PBEsol gives tetragonal SrCo2As2 (I4/mmm, No. 139) a net moment of 0.18 μB per atom. LDA predicts that GaB2P3 (P3m1) has an energy of formation of -0.21 eV per atom. HSE06 gives tetragonal Be2CuInTe4 (I-42m, No. 121) a calculated smallest direct gap of 2.058 eV and a hole mass (harmonic mean over directions) of 0.254 m_e. r2SCAN+SOC gives NbVRh4Sn2 (Cmmm) (remark: not the ground state) a density of states within about 0.4 eV of the Fermi level of 0.481 states/eV per atom, a largest spin moment on one atom of 1.900 μB and a largest orbital moment on one atom, in size of 0.007 μB. MACE-MPA-0 (machine-learned potential) gives trigonal InGa2AsSb2 (P3m1, No. 156) (-4.5% (10-10) biaxial strain) a volume of 28.4 Å³ per atom. PET-OMAD-S+D3(BJ) (machine-learned potential) predicts that monoclinic SnCl3 (C2/m, No. 12) (at a pressure of 2 GPa) (remark: doubtful: the cells may differ in a second way, such as a distortion that only some of them made, so their differences needn't come from the stated change) has a lowest optical phonon at the zone centre (negative if imaginary) of 12.03 cm⁻¹. HSE06 gives orthorhombic La3Y3Zn3AlGa2 (Imm2, No. 44) a density of states within about 0.4 eV of the Fermi level of 0.565 states/eV per atom. r2SCAN50 gives hexagonal K6AgAuO2 (P-6m2, No. 187) a calculated band gap of 4.09 eV. TM gives monoclinic Cd4S3Te (Pm, No. 6) an energy of formation of -0.51 eV per atom. vdW-DF-C09 gives Ti2Pt2SnSi (P-4m2) (remark: doubtful) a mean electron mass of 0.59 electron masses. HSE06 predicts that tetragonal CsAgTe (P4/nmm, No. 129) has an energy of formation of -0.74 eV per atom. LDA gives cubic MnCo7 (Fm-3m, No. 225) (remark: doubtful) a volume of 9.7 Å³ per atom. rev-vdW-DF2 predicts that alpha-beryllium chloride (Ibam, No. 72) (remark: without LO-TO splitting) has a top optical phonon of 677 cm⁻¹. r2SCAN+SOC predicts that YAu3Ge (P4mm) has a volume of 20.1 Å³ per atom. r2SCAN predicts that cubic TiAuZn2 (F-43m, No. 216) has an electron-phonon coupling constant λ of 0.550 and an electrons' mean free path at 300 K of 3.519 nm. PBEsol predicts that tetragonal Sr2K2NiO2Te2 (I4/mmm, No. 139) (remark: not the ground state) has a calculated band gap of 0.00 eV. r2SCAN gives tetragonal Sc3Ti3W2Zn4 (I4/mmm, No. 139) (remark: doubtful: the cell and its end members may not have kept one structure) an energy of mixing from Ti3WZn2 and Sc3WZn2 in the P4/mmm structure of 15.20 meV/atom. HISS gives Nb2Pd3Pt3 (C222) a volume of 15.2 Å³ per atom. r2SCAN+rVV10 gives orthorhombic Zr2MnCo6Sn3 (Immm, No. 71) a volume of 14.5 Å³ per atom. PBEsol gives orthorhombic FeAl (iron monoaluminide) (Imma, No. 74) (+3% biaxial strain in (001), no Poisson relaxation) (remark: without LO-TO splitting) a top optical phonon of 361 cm⁻¹. HSE06 gives tetragonal YCuP2 (I-4m2, No. 119) a calculated band gap of 0.00 eV. SevenNet-l3i5 (machine-learned potential) gives SrRh2B2N (I4/mmm) an energy of formation of -0.74 eV per atom. HSE06 predicts that Ca4Bi2O (I4/mmm) (+3% shear strain between [100] and [001]) has a calculated smallest direct gap of 1.792 eV, an energy relative to the unstrained cell of 2.041 meV/atom and a shear stress of 0.820 GPa. MN12-SX gives rhombohedral Ba3SiS4O (R3m, No. 160) (in the unit cell of Ba3GeS4O) a calculated smallest direct gap of 3.523 eV. In the lab, CuSbS2 (Pnma) shows a thermal conductivity of 1.5 W/(m K) (300 K). PBEsol gives chalcostibite copper antimony disulfide (Pnma, No. 62) a lowest optical phonon at the zone centre (negative if imaginary) of 30.78 cm⁻¹, a mean lattice thermal conductivity at 300 K of 3.332 W/(m K) and a mean lattice thermal conductivity at 300 K with a single isotope of each element of 3.345 W/(m K). LDA gives cubic Zn4Te3Se (P-43m, No. 215) an energy of formation of -0.47 eV per atom. PET-MAD-S 1.6 (machine-learned potential) predicts that tetragonal Ca2Sn2SiP (P4mm, No. 99) has a bulk modulus of 41 GPa. Experiment gives unstrained SiO2 (P3221) a volume of 12.58 Å³/atom (298 K, diffraction). PBEsol gives monoclinic SiO2 (silica) (C2, No. 5) (ε_[100] = -1.5%, uniaxial) a volume of 17.1 Å³ per atom. HSE06 predicts that rhombohedral LaCoH6 (R-3m, No. 166) has a calculated band gap of 3.15 eV. RS-DDH+SOC predicts that scheelite-type lutetium arsenate has a calculated smallest direct gap of 6.731 eV. r2SCAN predicts that cubic Y6InSnC2 (Fm-3m, No. 225) (in the unit cell of Y6SnGeC2) has a calculated band gap of 0.00 eV. PET-MAD-S 1.6 (machine-learned potential) gives CsNa2RhCl6 (R-3) a volume of 30.7 Å³ per atom.